HSE06@PBE gives Cd5SeTe4 in I-4 a calculated smallest direct gap of 1.380 eV. When Cd5SeTe4 (alloy, F-43m) is measured, the band gap is 1.43 eV (photoluminescence). PBEsol0 gives TiMg2GeO6 in R3 a calculated smallest direct gap of 5.619 eV. DFT-PBE gives Ti2LaKO6 in Amm2 (+1.12% shear, axes [100] and [001]) a calculated smallest direct gap of 2.503 eV. HSE06@PBE predicts that BeTeO4 in I-4 (+3.6% shear strain between [100] and [001]) has a calculated smallest direct gap of 4.900 eV.